Calculated properties

LDA run on In3ScSe6Y2 (C2/m), Ca_Y, 1 in 6 (remark: doubtful: it includes the strain energy of another functional's geometry) finished: substitution energy E_sub = 0.49 eV
PBEsol run on BaMnF4 (Cmc21), (010) surface, 7.5 Å film (remark: not the ground state) finished: surface energy = 0.30 J/m2
r²SCAN+SOC run on (10-10) Sc6Te2Zn surface (P-62m), 20.0 Å film finished: work function = 3.46 eV
DD-RSH-CAM run on wurtzite-derived Mg2N3P, Sb_Mg, 25% Sb finished: computed largest gap near EF = 1.462 eV, computed energy of the lowest unoccupied state relative to the highest occupied state = 1.462 eV, total spin magnetic moment of the cell = 1 μ_B, max. atomic spin moment ms = 0.181 μ_B [expt.: undoped Mg2N3P (Cmc21): band gap = 5.0 eV (powder, diffuse reflectance)]
optB86b-vdW run on AgIn3As2Se2 (P-4m2), neutral As vacancy, 32-atom cell, from the pure elements (remark: doubtful: it includes the strain energy of another functional's geometry) finished: formation enthalpy = 2.15 eV
PBEsol run on GeSi2C2Sn (P63mc), neutral Sn-on-Si antisite (3-fold site), 36-atom cell finished: N(E) within ~0.4 eV of EF = 0.161 states/eV per atom
mTASK run on Al2BP3 (Imm2), (100) surface, 9.0 Å film finished: VBM depth below vacuum = 5.75 eV
r2SCAN run on Au5GaSc6 (C2/m), neutral V_Au (8-fold site), 36-atom cell finished: N(E) within ~0.4 eV of EF = 0.647 states/eV per atom